## TiVCo2Sb2 (P-4m2)
r2SCAN+rVV10 results
calculated band gap: 0.00 eV

## α-MoB2 (P6/mmm, hexagonal)
hybrid DFT (HSE06) results
volume: 8.6 Å³ per atom
observed: volume 8.27 Å³/atom (diffraction)

## HfGeSe4 (I4_1/a, tetragonal)
HSE12s results
calculated band gap: 0.00 eV

## MgAu2Al (P4/mmm, tetragonal)
DFT (PBEsol) results
bulk modulus: 115 GPa

## La6Zr3O2 (I4/mmm, tetragonal)
DFT (r2SCAN) results
volume: 28.6 Å³ per atom

## CaTi2Ir2 (I4/mmm)
MACE-MPA-0 (machine-learned potential) results
energy of formation: -0.72 eV per atom

## ZrPt2In (Pmmm, orthorhombic)
hybrid DFT (HSE06) results
density of states within about 0.2 eV of the Fermi level: 0.398 states/eV per atom
mean Fermi velocity: 5.444 10⁵ m/s

## TiRh2Ge (I4/mmm)
DFT (PBEsol) results
remark: doubtful: it relaxed to a cell whose proportions differ from the given one's by over 8%
density of states within about 0.4 eV of the Fermi level: 0.511 states/eV per atom
highest zone-centre vibration of the computed cell: 310.6 cm⁻¹

## ScPd2Si2 (I4/mmm)
hybrid DFT (HSE06) results
bulk modulus: 145 GPa

## FeCr2S4 (C2/m, monoclinic), -2.4% biaxial strain in the (001) plane
DFT (r2SCAN) results
remark: without LO-TO splitting
top optical phonon: 459 cm⁻¹
observed: unstrained FeCr2S4 (cubic spinel, Fd-3m): highest zone-centre phonon 380 cm⁻¹ (single crystal, FIR reflectivity)

## VTaNb (I4mm, tetragonal)
r2SCAN-L results
energy of formation: 0.04 eV per atom

## MnAlSi (I4mm, tetragonal)
HISS results
calculated band gap: 2.69 eV